tetrataenite (FeNi) was studied in CHGNet 0.3.0 (machine-learned potential), where its elastic constant C44 equals 54.16 GPa, its Poisson's ratio (Hill average) equals 0.376, its longitudinal speed of sound in a polycrystal equals 4.118 km/s, its transverse speed of sound in a polycrystal equals 1.838 km/s and its elastic Debye temperature equals 276.1 K. When FeNi (alloy, Fm-3m) is measured, the Debye temperature is 419 K (from elastic constants, from low-temperature single-crystal elastic constants).
AlIn₂Sb₃ in Imm2, No. 44 was studied in PBE+D3, where its formation energy equals -0.13 eV per atom.